DFT results

monoclinic Tl2HSBr (100) in P21/m, film thickness 12.0 Å / HSEsol / calculated lowest direct band-gap energy E_dir 2.865 eV
Ba2ZnNAs in P21/m, (010) surface, 8.3 Å film / HISS / calculated lowest direct band-gap energy E_dir 1.535 eV
tetragonal InAsO4 (indium(III) arsenate) in I41/amd, (110) facet, film thickness 9.7 Å / DFT-LDA / calculated lowest direct band-gap energy E_dir 1.901 eV
monoclinic GaInPSb in Cm / HSE / calculated lowest direct band-gap energy E_dir 0.368 eV
cubic BaSiF6 (barium fluorosilicate) in Fm-3m, (110) facet, film thickness 12.1 Å / HSE12+SOC / calculated lowest direct band-gap energy E_dir 7.619 eV
monoclinic PtSSe in Pm / rev-vdW-DF2 / calculated lowest direct band-gap energy E_dir 0.573 eV
tetragonal AlNiNO in P4/nmm / HSE12s (remark: doubtful) / calculated lowest direct band-gap energy E_dir 0.214 eV
orthorhombic Nb2MgS4 (100) in Pnnm, film thickness 5.7 Å / HSE / calculated lowest direct band-gap energy E_dir 0.805 eV
orthorhombic TiWO4 (110) in Pmc21, film thickness 3.6 Å / HSE12s+SOC / calculated lowest direct band-gap energy E_dir 1.456 eV
monoclinic CuGe2P3 in Cc / r²SCAN / calculated lowest direct band-gap energy E_dir 0.615 eV [lab value: CuGe2P3 (E1, F-43m): optical gap 0.9 eV (powder, 300 K, diffuse reflection)]
orthorhombic BiGaO4 in Cmmm / HSE12 / calculated lowest direct band-gap energy E_dir 1.236 eV
monoclinic SnGeO4 (001) in C2/m, film thickness 7.4 Å / HSE12 / calculated lowest direct band-gap energy E_dir 4.801 eV
tetragonal SiGe (001) in P4122, H-terminated 6.9 Å slab / HISS / calculated lowest direct band-gap energy E_dir 2.858 eV
orthorhombic CuInS2 (copper indium sulfide) in Pna21, (010) facet, film thickness 15.5 Å / HISS / calculated lowest direct band-gap energy E_dir 2.168 eV [lab value: bulk CuInS2 (tetragonal, I-42d): band gap 1.5 eV (direct)]
GaAl2As3 in Pmn21, (100) surface, 6.0 Å film / DFT-LDA / calculated lowest direct band-gap energy E_dir 0.657 eV
trigonal SnPbMgSe3 (11-20) in P3m1, film thickness 10.3 Å / HISS / calculated lowest direct band-gap energy E_dir 1.266 eV
trigonal ZnBeTe2 (11-20) in P3m1, film thickness 8.2 Å / r2SCAN+rVV10 / calculated lowest direct band-gap energy E_dir 2.783 eV
Mg2TaN3 in C2/m, (010) surface, 13.9 Å film / HISS+SOC / calculated lowest direct band-gap energy E_dir 1.642 eV
tetragonal YCaSe2F (100) in P4/nmm, film thickness 4.0 Å / GGA-PBEsol / calculated lowest direct band-gap energy E_dir 1.969 eV
rock-salt KBr in Fm-3m, (001) surface, 9.8 Å film / HSE / calculated lowest direct band-gap energy E_dir 5.482 eV [lab value: bulk KBr (Fm-3m): band gap 7.3 eV (300 K)]
SnPb3Se4, (110)-oriented film, slab thickness ca. 12 Å, Miller indices {100} in the underlying cubic lattice, Cd substitution at the outermost Sn positions / HSE / calculated lowest direct band-gap energy E_dir 1.091 eV
rhombohedral GaIn4As3Sb2 (11-20) in R3m, film thickness 6.6 Å / HSE / calculated lowest direct band-gap energy E_dir 1.086 eV
m-hafnia (100), film thickness 15.1 Å / HSE / calculated lowest direct band-gap energy E_dir 5.339 eV [lab value: bulk HfO2 (monoclinic, P21/c): smallest direct gap 5.61 eV (powder, 300 K, diffuse reflectance)]
orthorhombic GaScY (100) in Pnma, film thickness 7.6 Å / r²SCAN (remark: doubtful: the gap is so narrow that the bands may be crossed or inverted) / calculated lowest direct band-gap energy E_dir 0.068 eV
CdZn3Se2Te2 in P3m1, (11-20) surface, 10.5 Å film / rMS-RPBEl / calculated lowest direct band-gap energy E_dir 1.627 eV
rhombohedral GaGeSe in R-3m / HSE06+D3 / calculated lowest direct band-gap energy E_dir 1.054 eV
orthorhombic CsCNSe in Pnma / HSE12 / calculated lowest direct band-gap energy E_dir 5.289 eV
monoclinic AgP3O8 (110) in C2/m, film thickness 4.1 Å / DFT-LDA / calculated lowest direct band-gap energy E_dir 3.362 eV
trigonal CdTlSbBr6 (11-20) in P312, film thickness 14.3 Å / r2SCAN+rVV10 / calculated lowest direct band-gap energy E_dir 3.076 eV
monoclinic Hf5S8Se2 in C2/m, free-standing 2D crystal, 1L nanosheet / HSE06+D3(BJ) / calculated lowest direct band-gap energy E_dir 1.936 eV
monoclinic AgLaSrSe3 in P21/m / vdW-DF3-opt2 / calculated lowest direct band-gap energy E_dir 1.142 eV
monoclinic Rb5H3Cl2 (100) in C2/m, film thickness 12.5 Å / HSE03 / calculated lowest direct band-gap energy E_dir 3.052 eV